Computed values

La3 Mg1 O1 [Pm-3m], at a pressure of 1 GPa
functional: vdW-DF2
calculated band gap: 0.0 eV

CaCu2O3 [Pmmn], -3% uniaxial strain along [100]
functional: DFT-HSE06
calculated band gap: 0.0 eV

kesterite Ag2ZnSiS4, -3% isotropic strain within the (001) plane
functional: TASK
calculated band gap: 3.1 eV
expt.: unstrained Ag2ZnSiS4 (Pc): optical gap 3.28 eV (at an unstated temperature, by diffuse reflectance spectroscopy)

Au6ZnGa [Cmmm], +1.5% shear strain between [010] and [100]
functional: DFT-PBEsol
calculated band gap: 0.0 eV

S [P2_1/c]
functional: HSE06+D3
calculated band gap: 3.5 eV
expt.: S (orthorhombic, Fddd): band gap 2.6 eV

TiMoTaC3 [C2/c]
functional: DFT (LDA)
calculated band gap: 0.0 eV

Ag1 F6 Ga1 Sn1 [P3], +0.75% isotropic strain within the (0001) plane
functional: DFT-HSE06
calculated band gap: 5.0 eV

SnO2 [I4/m], +3.38% shear strain between [100] and [001]
functional: evGW0@r2SCAN
calculated band gap: 4.1 eV
expt.: unstrained SnO2 (tetragonal, P42/mnm): band gap 3.6 eV

Ca1 F6 Mn1 [P312]
functional: DFT-HSE06
calculated band gap: 5.4 eV

Co6 Ni1 Ti5 [Immm], at a pressure of 1.5 GPa
functional: MS-PBEl
calculated band gap: 0.0 eV

Se4 V5 [I4/m]
functional: vdW-DF-C09
calculated band gap: 0.0 eV

Fe6 N2 Ni1 Pt1 [P4/mmm], P4/mmm atomic arrangement with 33% mixed pairs
functional: DFT-PBEsol
calculated band gap: 0.0 eV

Mo1 N2 Zn1 [P6_3/mmc]
functional: DFT-PBEsol
calculated band gap: 0.2 eV

PbCrF6 [R-3m]
functional: optB88-vdW+U
calculated band gap: 0.0 eV

Al1 Y3 [Pm-3m]
functional: optB86b-vdW+U+SOC
calculated band gap: 0.0 eV

Cd3 Pb1 Te4 [Pm-3m], lattice parameters set to Hg3PbTe4 values
functional: DFT-PBEsol
calculated band gap: 0.0 eV

Hf2 La2 O5 Se2 [I4/mmm], +1.5% isotropic strain within the (001) plane
functional: DFT-HSE06
calculated band gap: 3.0 eV

Pd3PtNi6 [Pm], Pm order with 18% unlike pairs
functional: HISS
calculated band gap: 0.0 eV

Ta6Sn2As [P-62m]
functional: HSEsol
calculated band gap: 0.0 eV

Pd3 Ta1 [Pmmn]
functional: DFT-HSE06
calculated band gap: 0.0 eV

In3 S6 Sc1 [R32], R32 atomic arrangement with 50% mixed pairs
functional: DFT-HSE06
calculated band gap: 2.1 eV

Co1 Fe3 Mn2 Pt2 [Amm2]
functional: PBEsol+DMFT
calculated band gap: 0.0 eV

MgCrRh4Ga2 [P4/mmm]
functional: DFT-r2SCAN
calculated band gap: 0.0 eV

S2 Sn1 [R-3m], uniaxial ε_[1-100] = +2.4%, ε⊥ = 0
functional: HSE06+D3
calculated band gap: 2.1 eV
expt.: unstrained S2 Sn1 (P-3m1): band gap 2.28 eV (single crystal, 300 K, indirect, XPS and IPES)